Computed values

- Nb3HfSe6 (space group No. 148): mTASK hole mass (harmonic mean over directions) 3.740 m_e
- V2CGe (space group P63/mmc), at 9 GPa: DFT-HSE06 volume 11.0 Å³ per atom
- CsRbI2Se6 (space group No. 6): DFT-r2SCAN volume 38.4 Å³ per atom
- SnHfO4 (space group No. 65): r²SCAN+D3(BJ)-ATM static dielectric constant 16.3
- Sn3Ge3Se2Te4 (space group No. 8): r²SCAN+rVV10 (remark: doubtful: the cell's symmetry or starting geometry may have kept it from a lower structure) electron effective mass 0.19 electron masses
- Au3Sn (space group P63/mmc): DFT-r2SCAN density of states within about 0.2 eV of the Fermi level 0.260 states/eV per atom
- Bi4Se4IBr2Cl (space group No. 8): DD-PBE0 calculated band gap 1.90 eV
- GaPt2V (space group No. 225): DFT-PBEsol magnetic moment 0.43 μB per atom
- TaZrN (space group P4/nmm): DFT-r2SCAN lowest optical phonon at the zone centre (negative if imaginary) 89.45 cm⁻¹
- Ga2TeS (space group No. 12): SCAN+rVV10 volume 26.8 Å³ per atom
- PdGeS4 (space group P-1): DFT (LDA) volume 17.8 Å³ per atom
- MgGe2S2Se (space group No. 71): DFT-PBEsol calculated band gap 0.50 eV
- PbGeP2 (space group No. 122), on the lattice of CdGeP2: SevenNet-l3i5 (machine-learned potential) lowest optical phonon at the zone centre (negative if imaginary) -89.16 cm⁻¹
- AgBS2 (space group No. 12): PET-MAD-S 1.6 (machine-learned potential) (remark: without LO-TO splitting) highest zone-center phonon 858 cm⁻¹
- HfV3Al2C2 (space group P3m1): mBEEF formation energy -0.56 eV per atom
- B1 calcium selenide: B3PW91 calculated smallest direct gap 4.689 eV; vs observed: smallest direct gap 4.9 eV (at an unstated temperature)